r²SCAN run on Be3Sc2O9B2 (P3, #143) finished: net spin moment = 0.00 μB/atom
r2SCAN+U run on MnBa2SbO6 (R-3m, #166) finished: crystallographic density D_x = 6.25 g/cc, decomposition energy ΔE_d (compound minus competing phases) = 12 meV/atom
r²SCAN run on GdHg2 (P6/mmm) finished: shear modulus = 30 GPa, tensile modulus = 77 GPa
GGA-PBE run on Sn3Fe5 (Cmcm, #63) finished: average volume per atom = 15.5 A^3/atom
GGA-PBE run on PbI2 (P-62c, #190) finished: net spin moment = 0.00 μB/atom
HSE run on SnLiSbSe3 (P3m1, #156) finished: calculated smallest valence-to-conduction band separation at the same k-point = 0.37 eV
GGA-PBE run on Mn7Rb2S8 (C222, #21) finished: formation enthalpy = -0.79 eV atom⁻¹
r2SCAN+rVV10 run on InSeI (P3m1) finished: crystallographic density D_x = 5.16 g/cc, atomization energy per atom = 2.89 eV atom⁻¹; vs lab value: InSeI (tetragonal, I41/a): density 4.69 g/cm³ (experimental density, not X-ray)
r2SCAN+U run on CrCoLi2O4 (Imma, #74) finished: average volume per atom = 8.3 A^3/atom
r²SCAN run on Co3La2Ba3Te4 (R-3m, #166) finished: crystallographic density D_x = 5.67 g/cc, decomposition energy ΔE_d (compound minus competing phases) = 75 meV/atom, atomization energy per atom = 4.40 eV atom⁻¹, D(E_F) = 0.29 per eV per atom
an independent-particle absorption spectrum (r2SCAN+rVV10, shifted to HSE06's gap) run on V2Ca3Li4N6 (C2/m, #12), gap: HSE06, wavelength: 589, thickness: 500 finished: calculated absorption onset offset E_onset − E_g = 0.20 eV, spread in the absorption edge across light polarizations = 0.17 eV, absorption coefficient at 589 nm = 7.50 per μm, photovoltaic efficiency limit for an absorber thickness of 500 nm = 27.0 %
r2SCAN+rVV10 run on Pt2K3RbTe4 (Cm, #8) finished: net spin moment = 0.00 μB/atom
HSE run on BrCl (P-1, #2) finished: calculated band gap = 2.30 eV
r²SCAN run on MgB2N2 (R-3m, #166) finished: net spin moment = 0.00 μB/atom
HSE run on TiGeSiO6 (P1, #1) finished: net spin moment = 0.00 μB/atom
HSE run on olivine YLiGeO4 finished: net spin moment = 0.00 μB/atom
r2SCAN+U run on CoCaO3 (P2_1/c, #14) finished: formation enthalpy = -1.89 eV atom⁻¹
r²SCAN run on PbRhLi (Pnma, #62) finished: average volume per atom = 17.4 A^3/atom
GGA-PBE run on cubic PbTiO3 (Pm-3m) finished: average volume per atom = 12.5 A^3/atom; vs lab value: PbTiO3 (P4mm): volume 12.62 Å³/atom (298 K, diffraction)
r²SCAN run on RbGe3As3 (Cmc21) finished: bulk modulus = 22 GPa
r2SCAN+D4 run on NSe2Br3 (P2_1/m, #11) finished: crystallographic density D_x = 3.63 g/cc, decomposition energy ΔE_d (compound minus competing phases) = 294 meV/atom
the RPA on formation and cohesion (on PBEsol's orbitals) run on AuLaSb (P6_3/mmc, #194) finished: compound formation energy from RPA total energies = -1.04 eV atom⁻¹
r²SCAN run on OsMnSr2O6 (C2/c, #15) finished: formation enthalpy = -2.32 eV atom⁻¹
HSE run on NbTlLi6O6 (R-3m, #166) finished: calculated smallest valence-to-conduction band separation at the same k-point = 4.73 eV